Computed values

## ZrSn2S6 (P-3m1)
DFT (LDA) results
computed bandgap: 0.81 eV

## ordered AlP0.5As0.5 (P3m1)
HSEsol results
computed bandgap: 1.90 eV

## HfPbGe2 (P-4m2)
DFT-PBEsol results
E_f: 0.44 eV atom⁻¹

## ordered Cd0.5Zn0.5S0.5Se0.5 (P3m1), -1% equibiaxial strain in (0001)
PET-OMat-S (machine-learned potential) results
remark: without LO-TO splitting
highest optical phonon frequency at Γ: 262 cm^-1

## Fe3TeO6 (R3)
CHGNet 0.3.0 (machine-learned potential) results
V/N: 11.8 A^3/atom

## Pt4SiPb3 (Pm)
DFT-r2SCAN results
V/N: 20.7 A^3/atom

## CdNiSi2O6 (C2/c)
DFT-r2SCAN results
maximum local spin moment: 1.719 μB

## PdCuIn4 (I422)
DFT-PBEsol results
remark: doubtful: it includes the strain energy of another functional's geometry
E_f: -0.21 eV atom⁻¹

## YScSi2O7 (C2/m), C2-type order, 67% pairs of dissimilar atoms
DFT-PBEsol results
E_f: -3.28 eV atom⁻¹

## ordered CoGe0.25Si0.75 (P2_1)
PET-OMat-S (machine-learned potential) results
E_f: -0.50 eV atom⁻¹

## LaBiSc2O6 (R32)
DFT-PBEsol results
V/N: 13.0 A^3/atom

## PdNi3Si4 (Pm)
PET-OMat-S (machine-learned potential) results
arithmetic mean of the Voigt and Reuss shear moduli: 60.02 GPa
Hill Young's modulus EH: 159.8 GPa

## 1T-SnSSe, -0.8% equibiaxial strain in (0001)
PBE+D3 results
E_strain: 1.131 meV atom⁻¹
avg. in-plane stress (+ = tension): -0.943 GPa

## V2O5, sheet, +3% uniaxial strain along a shortest lattice vector
DFT-r2SCAN results
E_strain: 5.092 meV atom⁻¹
uniaxial stress (tension positive): 1.945 N/m

## Bi2FeAlO6 (R3), +1% biaxial strain in the (0001) plane
MACE-MPA-0 (machine-learned potential) results
remark: not the ground state
E_strain: 2.266 meV atom⁻¹
avg. in-plane stress (+ = tension): 2.953 GPa

## Na2AgScF6 (Fm-3m)
PET-MAD-S 1.6 (machine-learned potential) results
lowest optical phonon frequency at Γ (imaginary shown as negative): -140.0 cm^-1

## TaMo5N6 (C2/m)
DFT-PBE results
density of states within about 0.4 eV of the Fermi energy: 0.410 states/eV per atom

## ordered Zr0.5Ti0.5NbN2 (R3m), +2% equibiaxial strain in (0001)
optB88-vdW results
density of states within about 0.2 eV of the Fermi energy: 0.415 states/eV per atom

## L10 NiZn (P4/mmm), -0.5% uniaxial strain along [110]
optB88-vdW results
V/N: 12.1 A^3/atom
experiment: unstrained NiZn (P4/mmm): volume = 12.19 Å³/atom (diffraction)

## CSi3O8 (P3m1)
DFT-PBEsol results
effective mass of electrons: 0.61 m_e

## ordered Cd0.2Hg0.2Zn0.6Te (Cc)
Stillinger-Weber (force field) results
V/N: 30.4 A^3/atom

## Nb2MoN3 (P-6m2), +3% axial strain along [1-100] at fixed cross-section
DFT-PBEsol results
computed bandgap: 0.00 eV

## Ge2ZnO3 (C2/m)
HSE06@PBE results
computed lowest direct band-gap energy E_dir: 3.139 eV

## SnGeO2 (P4/nmm), +1.5% biaxial strain in the (001) plane
DFT (LDA) results
V/N: 15.2 A^3/atom

## zinc-blende GaP (F-43m)
DFT-PBEsol results
V/N: 20.1 A^3/atom
experiment: volume = 20.24 Å³/atom (diffraction)

## AlF3 (Pm-3m), +0.75% biaxial strain in the (111) plane
GW (G0W0 from PBEsol) results
computed bandgap: 12.45 eV
experiment: unstrained AlF3 (R-3c): band gap = 11.0 eV (approximate value)

## wurtzite AlP, +1% equibiaxial strain in (0001)
revPBE+D3(BJ) results
remark: without LO-TO splitting
highest optical phonon frequency at Γ: 443 cm^-1

## BaMnPbBi (Imm2)
DFT-PBEsol results
computed bandgap: 0.00 eV

## cubic CsPbBr3
TASK results
effective mass of electrons: 0.25 m_e

## HfSiO4 (Cmmm)
DFT-PBE results
computed bandgap: 1.94 eV
experiment: HfSiO4 (amorphous): band gap = 6.0 eV

## Ge2V2Te5 (P-3m1)
RPBE results
remark: doubtful: it includes the strain energy of another functional's geometry
E_f: -0.08 eV atom⁻¹

## Ti2HfCN2 (I4/mmm), -1.5% uniaxial strain along [001]
DFT-PBEsol results
V/N: 10.3 A^3/atom